Compound  Space group  System  Theory  V/N [Å3/atom]  experimental value
hafnium zirconium titanium nitride HfZrTi2N4  Pmmm  -  GGA-PBEsol  10.6  -
MgZnTe2  P-4m2  -  r²SCAN  31.1  -
ilmenite-type MnNiO3  R-3  -  HSE  9.4  -
Ge5Sn3  P-4m2  -  PET-OMat-S (machine-learned potential)  28.5  -
intermetallic Pd8CuAu  Cmmm  -  PET-OMAD-S (machine-learned potential)  14.5  -
intermetallic CaMgZnAl  F-43m  external pressure of 1.5 GPa  WC  20.1  -
intermetallic W3Rh5  Amm2  external pressure of 1.5 GPa  r²SCAN  14.3  -
BeS  P42/mnm  -  HSE  15.0  -
calcium lead oxide Ca2Pb3O8  C2/m  -  GGA-PBEsol  15.2  -
matlockite (PbFCl)  -  -  vdW-DF3-opt1  20.0  volume 20.32 Å³/atom (diffraction)
Sc2S  P-3m1  -  WC  20.1  -
CsCl-type NiMn  -  under uniaxial strain of +3% in the [001] direction  PET-OMat-S (machine-learned potential)  12.4  unstrained NiMn (Pm-3m): volume 13.23 Å³/atom (diffraction)